Simulation summary

Compound	Space group	System	Functional	Remark	Result	experimental value
(11-20)-oriented Ge3Si2C surface	P3m1, No. 156	thickness t = 3.7 Å	DFT-PBEsol	-	ionization potential 4.85 eV	-
ordered Mg0.5Hg0.5S	R3m, No. 160	-	DFT-PBE	-	lattice constant a 4.144 Å; lattice constant c 20.11 Å	-
ordered Zr0.5Ti0.5N	P4/mmm, No. 123	-	DFT (LDA)	-	volume 10.4 Å³ per atom	-
HfNb2TiO8	Pmmm, No. 47	-	DFT-r2SCAN	-	density of states within about 0.4 eV of the Fermi level 0.391 states/eV per atom	-
CaAgGe	P-62m	-	DFT-PBEsol	-	density of states within about 0.4 eV of the Fermi level 0.525 states/eV per atom	-
(1 0 0)-oriented ordered Cs0.5Li0.5Br surface	P4/nmm, No. 129	thickness t = 10.5 Å	DFT-PBE	-	surface energy 0.14 J/m²	-
CoCu2Al	R-3m, No. 166	-	vdW-DF-C09	-	density of states within about 0.4 eV of the Fermi level 0.701 states/eV per atom; spin polarisation near the Fermi level -45.85 %; largest spin moment on one atom 1.551 μB	-
M'-yttrium tantalate	P2/c, No. 13	P substituting for O (4-fold site), doped with 6.25% phosphorus	HSE06@PBE	doubtful	theoretical widest gap near the Fermi level 1.625 eV; net spin moment of the cell 1 μB	YTaO4 (P2/c): optical gap = 5.1 eV (at an unstated temperature, from absorption and luminescence, on a powder)
3R-molybdenum diselenide	R3m, No. 160	isolated sheet, 4-layer	PBE+D3(BJ)	-	hole mass (harmonic mean over directions) 0.890 m_e	-
titanium dioxide	P3221, No. 154	-	DFT-PBEsol	-	density 2.244 g/cm³; lattice constant a 5.713 Å; lattice constant c 6.274 Å; mean distance from Ti to its 4 nearest neighbours 1.808 Å	TiO2 (rutile, P42/mnm): density = 4.25 g/cm³ (from X-ray cell)
CoAgAl2	P4/mmm, No. 123	-	PET-OMat-S (machine-learned potential)	-	elastic constant C44 61.70 GPa; Poisson's ratio (Hill average) 0.310; longitudinal speed of sound in a polycrystal 5.297 km/s; transverse speed of sound in a polycrystal 2.778 km/s; elastic Debye temperature 383.1 K	-
cesium	-	film, in (110) orientation,, thickness ≈ 8 Å, Ba substituted for the outermost Cs	WC	-	density of states within about 0.2 eV of the Fermi level 1.937 states/eV per atom	-
sodium iodide	-	film, in (110) orientation,, thickness ≈ 11 Å, Rb substituted for the outermost Na	DFT-PBEsol	-	electron affinity 1.19 eV	-
Cd2V2O7	C2/m	-	DFT-PBE	-	lattice constant a 7.154 Å; lattice constant b 9.174 Å; lattice constant c 5.053 Å; density 4.524 g/cm³; mean distance to the nearest neighbour 1.816 Å; β of the conventional cell 103.8 °	a = 7.088, b = 9.091, c = 4.963 Å (on the paper's own axes)
Ta2VW3	Cmmm, No. 65	-	PET-MAD-S 1.6 (machine-learned potential)	-	bulk modulus 196 GPa	-
scotlandite (lead sulfite)	-	-	DFT-PBEsol	-	energy of formation -1.39 eV per atom	PbSO3 (phase not stated): formation enthalpy = -669.9 kJ/mol (298 K)